DFT results

Calculations on wurtzite aluminium nitride [No. 186] with optB88-vdW yield a G_iso of 125 GPa, an isotropic Young's modulus of 310 GPa, an effective isotropic Poisson ratio of 0.238, a stiffness matrix element C11 of 384 GPa, a stiffness matrix element C12 of 129 GPa and a stiffness matrix element C13 of 95.9 GPa. As measured, it has a shear modulus of 135 GPa (isotropic average of measured elastic constants), a Young's modulus of 340 GPa (ceramic, 98% AlN), a Poisson's ratio of 0.25 (ceramic, 298 K), a C11 of 410.5 GPa (single crystal, 300 K), a C12 of 149 GPa (wurtzite, 298 K) and a C13 of 98.9 GPa (single crystal, ultrasonic pulse-echo).